Task: estimate the DFT (PBE) result for fcc Ag.
Answer: volume per atom 17.8 A^3/atom
Measurements on it find a volume of 17.06 Å³/atom (diffraction).

Q: What does r2SCAN+SOC give for rock-salt HfN in #225 (remark: doubtful: it includes the strain energy of another functional's geometry)?
A: The enthalpy of formation is -1.87 eV/atom.
In experiments on it, the formation enthalpy is -369.4 kJ/mol (NaCl type).

Q: What does DFT (PBE) give for a (100) slab of orthorhombic Nb2CN in #44 (9.0 Å thick film)?
A: The ⟨dNN⟩ is 2.152 angstrom, the distance between the top and bottom atomic planes of the slab is 7.308 angstrom and the shortest interatomic distance d_min is 2.019 angstrom.

Task: estimate the DFT (PBE) result for rhombohedral Ba3MgZn2B3O9F3 in #146.
Answer: crystallographic density Dx 4.513 g cm⁻³, ⟨dNN⟩ 1.767 angstrom, lattice parameter a 8.899 angstrom, length of lattice vector c 12.88 angstrom, average bond length from Zn to its 5 closest atoms 2.065 angstrom and average bond length from Mg to its 5 closest atoms 2.010 angstrom

Task: estimate the HSE06@PBE result for a neutral oxygen vacancy (V_O) in monoclinic La2O2Se in #12 (30-atom supercell at +1% (10-10) epitaxial strain).
Answer: theoretical largest energy gap near the Fermi level 2.281 eV and theoretical energy separation between the highest filled and lowest empty states 0.780 eV

Q: What does DFT (PBE) give for hexagonal Mn3Co3AsSb2 in #189?
A: The net magnetization is 1.06 Bohr magnetons per atom.

Task: estimate the DFT (PBE) result for Ga substituting for Si in ZnSiO3 in R32 (12.5% Ga) (remark: doubtful).
Answer: total magnetic moment per cell 0.218 Bohr magnetons and largest local magnetic moment (spin contribution) 0.019 Bohr magnetons

Task: estimate the DFT (PBEsol) result for a (101) slab of tetragonal ScMo2Ga4 in #139 (8.2 Å thick film).
Answer: ⟨dNN⟩ 2.596 angstrom, distance between the top and bottom atomic planes of the slab 6.765 angstrom and shortest interatomic distance d_min 2.432 angstrom

Q: What does DFT (PBEsol) give for monoclinic ordered Hf0.5Ti0.5O2 in #7?
A: The theoretical band gap is 2.82 eV.
Experimentally, Hf0.5Ti0.5O2 (orthorhombic, Pbcn) has an optical gap of 3.42 eV (film, annealed, indirect allowed transition, XPS Hf:Ti 0.38:0.62, optical absorption).

Task: estimate the DFT (PBE) result for a (001) slab of tetragonal Hf2Ag in #139 (5.9 Å thick film) (remark: doubtful: it includes the strain energy of another functional's geometry).
Answer: surface energy per unit area 2.74 J/m2

Task: estimate the DFT (PBE) result for rock-salt LiI.
Answer: lattice parameter a 6.017 angstrom, crystallographic density Dx 4.081 g cm⁻³, ⟨dNN⟩ 3.009 angstrom and shortest interatomic distance d_min 3.009 angstrom
When it is measured, a = 6.06 Å (rock salt, X-ray diffraction) and the density is 4.1 g/cm³.

Q: What does DFT-LDA give for a neutral Sc-on-In antisite in ScInO3 in P63/mmc (30-atom cell, from the pure elements) (remark: doubtful: it includes the strain energy of another functional's geometry)?
A: The E_form is -4.42 eV.

Q: What does DFT (PBEsol) give for a (11-20) slab of hexagonal ZrWC2 in #187 (9.3 Å thick film)?
A: The theoretical band gap is 0.00 eV.

Q: What does PBE0@PBE give for a (110) slab of tetragonal MgWO4 in #141 (7.1 Å thick film)?
A: The electron affinity (EA) is 2.51 eV.

Task: estimate the SevenNet-l3i5 (machine-learned potential) result for a (100) slab of orthorhombic AuInAsCl in #31 (8.1 Å thick film).
Answer: surface energy per unit area 0.05 J/m2

Q: What does revPBE give for orthorhombic TiSi in #65?
A: The mean density of states in a window of roughly ±0.2 eV centred on EF is 0.594 states/eV per atom.